Simulation summary

We ran r²SCAN on the point defect Lu_{W} (6-fold site) in triclinic La2W2O9 (1-in-4 replacement) and found that its calculated maximum gap around the Fermi energy is 2.471 eV and its calculated energy gap between occupied and unoccupied states is 0.658 eV. When Ti substituting for Sb (site 2 of 4) in a sheet of In2Sb4Se4Te5 (1 in 8) is calculated with HSE, the calculated maximum gap around the Fermi energy is 0.767 eV and the calculated energy gap between occupied and unoccupied states is 0.000 eV. We ran DFT-LDA on the point defect Bi_{Pb} (next to 5 S and 1 Se) in Pb7SnS6Se2 (P-1) (1-in-14 replacement) (remark: doubtful: the cells may differ in a second way, such as a distortion that only some of them made, so their differences needn't come from the stated change) and found that its calculated maximum gap around the Fermi energy is 0.241 eV. We ran LMBJ on the point defect Pb_{Al} (site 3 of 4) in In3Al4P6As (Cm) (1-in-12 replacement) and found that its calculated maximum gap around the Fermi energy is 1.256 eV and its calculated energy gap between occupied and unoccupied states is 0.000 eV. We ran DD-r2SCANH on Mg2BiAsO6 (Cmcm) and found that its calculated maximum gap around the Fermi energy is 6.172 eV and its calculated energy gap between occupied and unoccupied states is 6.172 eV. We ran HSE on Br substituting for P in chalcopyrite ZnSnP2 (I-42d) (5% Br) and found that its calculated maximum gap around the Fermi energy is 1.032 eV and its calculated energy gap between occupied and unoccupied states is 1.032 eV. In the lab, undoped ZnSnP2 (I-42d) shows a band gap of 1.69 eV (295 K, band-to-band photoluminescence). When the point defect V_{Sb}^× in InAl4P4Sb (R3m) (cell size N_atoms = 40) is calculated with HSE, the calculated maximum gap around the Fermi energy is 0.293 eV, the calculated energy gap between occupied and unoccupied states is 0.193 eV, the total spin magnetic moment of the cell is 1 Bohr magnetons and the largest local magnetic moment (spin contribution) is 0.186 Bohr magnetons. When RbSbS2 (P-1) is calculated with GGA-PBEsol, the calculated maximum gap around the Fermi energy is 1.826 eV and the calculated energy gap between occupied and unoccupied states is 1.826 eV. When Mg2Si (Fm-3m) is calculated with r²SCAN, the calculated maximum gap around the Fermi energy is 0.445 eV and the calculated energy gap between occupied and unoccupied states is 0.445 eV. Experiment gives Mg2Si (Fm-3m) a band gap of 0.77 eV (antifluorite, 0 K). When Cd25Fe2S27 (Imm2) (pair in the close arrangement) is calculated with HISS (remark: doubtful), the calculated maximum gap around the Fermi energy is 1.896 eV and the calculated energy gap between occupied and unoccupied states is 1.896 eV. When a neutral Te vacancy in K2NaLiTe2 (P-4m2) (24-atom cell) is calculated with r²SCAN, the calculated maximum gap around the Fermi energy is 1.438 eV and the calculated energy gap between occupied and unoccupied states is 0.922 eV. We ran GGA-PBEsol on the point defect V_{Se}^× in a sheet of BiSeBr (bismuth selenobromide) (cell size N_atoms = 36) and found that its calculated maximum gap around the Fermi energy is 0.959 eV and its calculated energy gap between occupied and unoccupied states is 0.959 eV. We ran r2SCANh on Al substituting for Ga (next to 1 Ga and 3 Se) in InGa3Se2S2 (P-3m1) (1 in 18) and found that its calculated maximum gap around the Fermi energy is 2.029 eV and its calculated energy gap between occupied and unoccupied states is 2.029 eV. When the point defect Cl_{S} (next to 2 Hf and 1 Sn) in HfSnS4 (C2/m) (1-in-24 replacement) is calculated with HSE06+D3(BJ), the calculated maximum gap around the Fermi energy is 0.836 eV and the calculated energy gap between occupied and unoccupied states is 0.000 eV. We ran HISS on Se substituting for S in Cd4HgSTe4 (R3m) (1 in 4) and found that its calculated maximum gap around the Fermi energy is 1.075 eV and its calculated energy gap between occupied and unoccupied states is 1.075 eV. When the point defect Cl_{Ge}^× in MnGeCl4 (C2/m) (cell size N_atoms = 36) is calculated with rVV10 (remark: doubtful: the cell isn't fully relaxed), the calculated maximum gap around the Fermi energy is 0.668 eV and the calculated energy gap between occupied and unoccupied states is 0.000 eV. We ran HSE06+D3(BJ) on the point defect Sc_{Ga} in GaS (gallium(II) sulfide) (R-3m) (1-in-14 replacement) and found that its calculated maximum gap around the Fermi energy is 2.016 eV and its calculated energy gap between occupied and unoccupied states is 2.016 eV. In the lab, GaS (3-layer polytype, R-3m) shows a band gap of 2.55 eV (film, room-temperature photoluminescence). We ran r²SCAN on Cs4ClI3 (Cmmm) and found that its calculated maximum gap around the Fermi energy is 4.382 eV and its calculated energy gap between occupied and unoccupied states is 4.382 eV. We ran HSE on a neutral Cd interstitial in MgCd2Se3 (Cm) (24-atom cell) and found that its calculated maximum gap around the Fermi energy is 1.008 eV and its calculated energy gap between occupied and unoccupied states is 0.116 eV. When the point defect Cu_{i}^× in YSc2AlO6 (R3) (cell size N_atoms = 40) is calculated with DFT-LDA, the calculated maximum gap around the Fermi energy is 1.868 eV and the calculated energy gap between occupied and unoccupied states is 0.269 eV. When the point defect Na_{Cd}^× in Na2CdGeSe4 (I-4) (cell size N_atoms = 32) is calculated with GGA-PBEsol, the calculated maximum gap around the Fermi energy is 1.579 eV and the calculated energy gap between occupied and unoccupied states is 0.000 eV. When ilmenite-type lithium niobate is calculated with r2SCAN+rVV10, the calculated maximum gap around the Fermi energy is 4.399 eV and the calculated energy gap between occupied and unoccupied states is 4.399 eV. Experimentally, LiNbO3 (phase not stated) has a band gap of 4.19 eV (6 K, indirect, optical absorption). When the point defect Ta_{Hf} in GeHfO3 (R3m) (1-in-9 replacement) is calculated with B3LYP, the calculated maximum gap around the Fermi energy is 3.173 eV, the calculated energy gap between occupied and unoccupied states is 2.062 eV, the total spin magnetic moment of the cell is 1 Bohr magnetons and the largest local magnetic moment (spin contribution) is 0.431 Bohr magnetons. When Al3NPAs (P1) is calculated with HISS, the calculated maximum gap around the Fermi energy is 0.611 eV and the calculated energy gap between occupied and unoccupied states is 0.611 eV.